First-principles data

- NaPuBi2 (P4/mmm): HSE06 heat of formation -0.55 eV/atom
- Cu1 Sc1 Sn1 (No. 186), non-spin-polarized: r²SCAN heat of formation -0.59 eV/atom
- F6 Rb2 V1 (No. 139): r2SCAN+U V/N 17.2 Å³ per atom
- Ag1 B2 Cu1 Se4 (No. 82): HSEsol V/N 17.6 Å³ per atom
- Au1 In2 Li1 Se4 (No. 12): r2SCAN+rVV10 V/N 25.3 Å³ per atom
- Ba1 Ga1 Sn2 (No. 129): r²SCAN net magnetic moment μ 0.00 μB/atom
- Ga3 Sr1 Te4 (No. 164): r2SCAN+rVV10 heat of formation -0.74 eV/atom
- Be2 Ca1 F6 (No. 15): GGA-PBE V/N 13.7 Å³ per atom
- LuO(OH) (P21/m): r2SCAN+D4 V/N 10.3 Å³ per atom
- vanadium antimonate (No. 113): r2SCAN+U calculated min. direct gap 1.20 eV
- K1 Mg1 P1 (No. 198): r2SCANh calculated min. direct gap 2.22 eV, D_calc 1.90 g/cm³, signed distance to the hull of all other phases (positive above) 172 meV/atom
- V2MnB2 (P4/mbm): r²SCAN net magnetic moment μ 0.00 μB/atom
- perovskite calcium ferrate(IV) (No. 62): GGA-PBE maximum magnetic moment on an individual atom 2.63 μB, saturation magnetization 0.74 T, magnitude of the spin polarization at the Fermi level 24 %, FM stabilisation energy against the most favourable competing order 25 meV per magnetic atom; vs measured: ordered moment 3.5 μB (for Fe, the larger of two Fe moments, in a spiral model, at 15 K, by neutron diffraction, on a powder)
- Ir1 Si1 Y1 (No. 62): r²SCAN V/N 17.9 Å³ per atom
- Mg2NiRh5B2 (P4/mbm): r²SCAN maximum magnetic moment on an individual atom 1.01 μB, saturation magnetization 0.14 T, magnitude of the spin polarization at the Fermi level 9 %, FM stabilisation energy against the most favourable competing order 14 meV per magnetic atom
- Pd1 Rh1 Te2 (No. 164): r2SCAN+rVV10 V/N 21.2 Å³ per atom